Compound  Symmetry  System  Method  Remark  Result  measured
Sn₃ZrO  Pm-3m  -  vdW-DF2  -  energy of formation -0.23 eV/atom  -
C₁₃H₉NSe  P2₁2₁2₁  -  r²SCAN+D3(BJ)  without LO-TO splitting  top optical phonon 3207 cm-1  -
WCo7  Fm-3m  +1% biaxial strain in the (001) plane  DFT (LDA)  -  energy relative to the unstrained cell 1.726 meV/atom; mean in-plane stress, positive in tension 2.837 GPa  -
Heusler Ni₂CuSn  -  +1% [110] uniaxial strain  optB88-vdW  -  volume 13.6 Å³/atom  unstrained Ni2CuSn (Fm-3m): volume = 13.05 Å³/atom (diffraction)
RbKSe₅  Cm  -  DFT-PBEsol  -  lattice constant a 10.52 Å; lattice constant b 8.376 Å; lattice constant c 5.139 Å; density 4.300 g/cm³; mean distance to the nearest neighbour 2.709 Å; β of the conventional cell 117.6 °  -
Sn₂SiSSe₅  P3m1  in the Sn₂GeSSe₅ lattice  DFT-HSE06  -  calculated band gap 1.01 eV  -
MgCdCu₃Ga  P6₃mc  -  MS0  -  density of states within about 0.4 eV of the Fermi level 0.186 states/eV per atom  -
V₅C₄N  R-3m  in the Nb₅C₄N lattice  DFT-r2SCAN  doubtful  mean distance to the nearest neighbour 2.224 Å; mean distance from the V site to its 6 nearest neighbours 2.235 Å  -
In₃S  Imm2  -  DFT-r2SCAN  -  density of states within about 0.2 eV of the Fermi level 0.229 states/eV per atom; mean Fermi velocity 8.654 10⁵ m/s  -
Co₄CuAl₅  R-3m  +3% (0001) biaxial strain, out-of-plane dimension fixed  DFT-r2SCAN  -  density of states within about 0.2 eV of the Fermi level 0.613 states/eV per atom; energy relative to the unstrained cell 27.92 meV/atom; mean in-plane stress, positive in tension 12.01 GPa  -
Te  Pm-3m  at 1.5 GPa  DFT-PBEsol  -  density of states within about 0.2 eV of the Fermi level 0.528 states/eV per atom; mean Fermi velocity 16.56 10⁵ m/s  -
Pt₃Au₇  Amm2  in the Pt₃Pd₇ lattice  DFT-r2SCAN  -  mean distance to the nearest neighbour 2.756 Å; mean distance from the Au site to its 12 nearest neighbours 2.775 Å  -
InB₃N₂P₂  Pmm2  +3% (010) biaxial strain  DFT-HSE06  -  calculated band gap 0.65 eV  -
ordered Zn₀.₅Cd₀.₅S₀.₂₅Se₀.₇₅  P-42₁m  -  B3PW91  -  calculated smallest direct gap 2.229 eV; median energy of the optical transitions 6.687 eV  -
bismuth oxyselenide  I4/mmm  +1.5% [100] uniaxial strain  DFT (LDA)  -  volume 18.2 Å³/atom  unstrained Bi2O2Se (I4/mmm): volume = 18.49 Å³/atom (diffraction)
LiSr₂AgO₄  P4/mmm  -  vdW-DF2  -  energy of formation -2.17 eV/atom  -